Computed values

## orthorhombic InBr (Cmcm)
PBEsol results
a-axis length: 4.472 Å
cell length b: 12.03 Å
unit cell dimension c: 4.499 Å
observed: a = 4.46, b = 12.39, c = 4.73 Å (diffraction, on the paper's own axes)

## tetragonal LaCu2GaSn (P4/nmm), neutral Cu-on-La antisite, periodic cell with 30 atoms
r2SCAN results
average nearest-neighbor outward relaxation at the defect site: -0.006 Å
greatest distance moved by any host atom: 0.362 Å

## tetragonal EuPtGe3 (I4mm), (100) face, film thickness 6.7 Å
SevenNet-l3i5 (machine-learned potential) results
surface formation energy: 0.6 J/m2

## monoclinic Cs2SrZn2Se4 (C2/m)
PBEsol results
calculated E_g: 1.8 eV